Formula  Symmetry  System  Theory  Remark  Result  experimental value
intermetallic Nb3Sc2Zn  #123  -  PET-OMat-S (machine-learned potential)  -  bulk modulus B 104 GPa  -
intermetallic Mg6LaHf  #123  -  DFT (LDA)  -  heat of formation 0.1 eV/atom  -
CaCuAl6  P4/mmm  -  DFT-PBEsol  -  average volume per atom 19 A^3/atom  -
Mg2SeTe  #166  -  HSEsol  -  calculated E_g (direct) 2.047 eV  -
intermetallic Li2SrPbBi2  #164  -  DFT-r2SCAN  -  calculated E_g (direct) 0.544 eV  -
MoWS6 (molybdenum tungsten sulfide)  #103  -  TM  -  orientationally averaged effective hole mass (harmonic average) 5.382 m_0  -
AlTaO4 (aluminum tantalum oxide)  #65  -  DFT-r2SCAN  -  heat of formation -3.2 eV/atom  -
CsIrTe2 (cesium iridium telluride)  #166  uniaxial strain ε = +2.25% along [0001]  DFT-PBEsol  without LO-TO splitting  highest Γ-point phonon frequency 177 cm^-1  -
CaAg4P2 (calcium silver phosphide)  #65  (001) in-plane biaxial strain of +1.6%  DFT-HSE06  -  calculated VBM–CBM gap 0.0 eV  -
intermetallic CoCu3  #12  -  DFT-r2SCAN  -  density of electronic states g(E) within roughly 0.4 eV on either side of the Fermi level 0.448 states/eV per atom; spin polarisation of the electronic states near the Fermi level -38.81 %; largest local spin magnetic moment μ_spin 1.947 μ_B  -
zinc-blende PbSe  -  -  DFT (LDA)  doubtful: the gap is so narrow that the bands may be crossed or inverted  calculated VBM–CBM gap 0.1 eV  PbSe (halite, Fm-3m): band gap = 0.27 eV
BaTiS3 (barium titanium sulfide)  #12  at the lattice parameters of BaHfS3  DFT-PBEsol  without LO-TO splitting  highest Γ-point phonon frequency 353 cm^-1  unstrained BaTiS3 (hexagonal room-temperature phase, P63cm): highest zone-centre phonon = 385 cm⁻¹ (300 K, polarized Raman)